{"formula": "Ge₂PtS₃Se₃", "case": "isolated sheet", "xc": "PBE", "remark": "doubtful", "ionization potential [eV]": 5.51}
{"formula": "Sb₄SeTe₅", "sg": "P1", "xc": "PBE+D3(BJ)", "remark": "doubtful: it relaxed to a cell whose proportions differ from the given one's by over 8%", "lowest optical phonon at the zone centre (negative if imaginary) [cm⁻¹]": 36.95}
{"formula": "Hg₂SeS", "sg": "P-4m2", "xc": "LDA", "volume [Å³ per atom]": 26.3}
{"formula": "InLi3O2", "sg": "Cmme", "xc": "MACE-MPA-0 (machine-learned potential)", "remark": "doubtful: it relaxed to a cell whose proportions differ from the given one's by over 8%", "energy of formation [eV per atom]": -1.30}
{"formula": "YSc6N7", "sg": "C2/m", "case": "+2% biaxial strain in the (010) plane, other dimensions held", "xc": "PBEsol", "energy relative to the unstrained cell [meV/atom]": 13.77, "mean in-plane stress, positive in tension [GPa]": 9.325}
{"formula": "Co₃Ni₂Si₁₀", "sg": "C2/m", "xc": "LDA", "bulk modulus [GPa]": 196}
{"formula": "Bi₂ScFeO₆", "sg": "R3", "xc": "PBEsol", "calculated band gap [eV]": 0.94}
{"formula": "CsBr", "sg": "F-43m", "xc": "PBEsol", "energy relative to the rocksalt structure [meV/atom]": 104.7}
{"formula": "Hf2NbN3", "sg": "P-3m1", "xc": "PBE", "energy of formation [eV per atom]": -1.52}
{"formula": "PtSe2", "sg": "Pa-3", "experiment": "PtSe2 (P-3m1): volume 20.18 Å³/atom (diffraction)", "xc": "PBEsol", "volume [Å³ per atom]": 19.4}
{"formula": "VWS₃Se", "sg": "P3m1", "case": "keeping the TaWS₃Se lattice", "xc": "PBE+D3(BJ)", "density of states within about 0.2 eV of the Fermi level [states/eV per atom]": 0.235, "spin polarisation near the Fermi level [%]": -45.98, "largest spin moment on one atom [μB]": 0.708}
{"formula": "Hf₂Nb₂CrN₅", "sg": "R3m", "case": "(0001) plane strained biaxially by -4.5%", "xc": "PBEsol", "volume [Å³ per atom]": 9.9}
{"formula": "Zn₂SeTe", "sg": "P3m1", "case": "(0001) plane strained biaxially by +3%", "xc": "PBEsol", "strain normal to the (0001) plane [%]": -1.680}
{"formula": "MgZn₂S₂Se", "sg": "P3m1", "case": "+3% biaxial (0001) strain at constant perpendicular cell length", "xc": "GW (G0W0@PBEsol)", "calculated smallest direct gap [eV]": 2.347}
{"formula": "RuMo₂", "sg": "P-3m1", "xc": "PBEsol", "density [g/cm³]": 10.98, "mean distance to the nearest neighbour [Å]": 2.638, "lattice constant a [Å]": 4.344, "lattice constant c [Å]": 2.712, "mean distance from the Ru site to its 8 nearest neighbours [Å]": 2.702}
{"formula": "RuCoB2", "sg": "P21/m", "xc": "MACE-MPA-0 (machine-learned potential)", "shear modulus (Hill average) [GPa]": 78.69, "Young's modulus (Hill average) [GPa]": 218.3}
{"formula": "LiFePO₄", "sg": "Pnma", "case": "(001) plane strained biaxially by +0.5%", "experiment": "unstrained LiFePO4 (orthorhombic olivine, Pnma): saturation moment per atom 0.6286 μB (single crystal, in a saturating field, 5 K, pulsed-field magnetization)", "xc": "PBEsol", "net moment [μB per atom]": 0.57}
{"formula": "MnP-type CrP", "case": "(100) plane strained biaxially by -4.5%", "xc": "PBE", "density of states within about 0.2 eV of the Fermi level [states/eV per atom]": 0.777, "energy relative to the unstrained cell [meV/atom]": 61.80, "mean in-plane stress, positive in tension [GPa]": -19.08}
{"formula": "InGa4AlP6", "sg": "R3", "xc": "GFN1-xTB (tight binding)", "volume [Å³ per atom]": 22.7}
{"formula": "tetragonal MoB", "case": "uniaxially strained by +1% along [110]", "xc": "PBEsol", "density of states within about 0.2 eV of the Fermi level [states/eV per atom]": 0.338, "energy relative to the unstrained cell [meV/atom]": 1.761, "uniaxial stress, positive in tension [GPa]": 5.548}
{"formula": "MgHfO₃", "sg": "R3c", "xc": "PBE", "static permittivity": 17.7}
{"formula": "B1 ZrN", "xc": "revPBE", "density of states within about 0.2 eV of the Fermi level [states/eV per atom]": 0.344, "mean Fermi velocity [10⁵ m/s]": 9.952}
{"formula": "Cs₄SnPI₃", "sg": "P-6m2", "case": "uniaxially strained by +1% along [0001]", "xc": "PBE+D3", "volume [Å³ per atom]": 59.3}
{"formula": "ZrGeSiO₆", "sg": "P2", "xc": "AM05", "calculated smallest direct gap [eV]": 4.609}
{"formula": "AlB₂N₃", "sg": "Fmm2", "case": "at p = 1 GPa", "xc": "rev-vdW-DF2", "longest distance from B to its first shell of neighbours [Å]": 1.514, "change in volume [%]": -3.227}
{"formula": "gamma-P₃N₅", "sg": "Imm2", "case": "at p = 2 GPa", "experiment": "P3N5 (Imm2) at ambient pressure: volume 9.25 Å³/atom (diffraction)", "xc": "rev-vdW-DF2", "volume [Å³ per atom]": 9.3}
{"formula": "AgAuS", "sg": "Cmcm", "xc": "MS2", "remark": "doubtful: it relaxed to a cell whose proportions differ from the given one's by over 8%", "calculated smallest direct gap [eV]": 0.702}
{"formula": "beta-Cu2HgI4", "sg": "I-42m", "case": "-2.4% uniaxial strain along [110]", "xc": "PBE", "hole mass (harmonic mean over directions) [m_e]": 0.410, "energy relative to the unstrained cell [meV/atom]": 1.915, "uniaxial stress, positive in tension [GPa]": -0.712}
{"formula": "Mg₃ZnO₄", "sg": "Cmmm", "case": "(001) plane strained biaxially by -1%", "xc": "MACE-MPA-0 (machine-learned potential)", "energy relative to the unstrained cell [meV/atom]": 2.073, "mean in-plane stress, positive in tension [GPa]": -3.448}
{"formula": "TaWN₂", "sg": "P-3m1", "xc": "PBE", "volume [Å³ per atom]": 10.5}
{"formula": "In₅AsSb₄", "sg": "R3m", "xc": "PET-OMAD-S (machine-learned potential)", "elastic constant C44 [GPa]": 18.05, "Poisson's ratio (Hill average)": 0.293, "Vickers hardness (empirical estimate) [GPa]": 3.122, "longitudinal speed of sound in a polycrystal [km/s]": 3.533, "transverse speed of sound in a polycrystal [km/s]": 1.911, "elastic Debye temperature [K]": 197.3}
{"formula": "Al6PAs5", "sg": "P3m1", "xc": "r²SCAN", "hole mass (harmonic mean over directions) [m_e]": 0.295}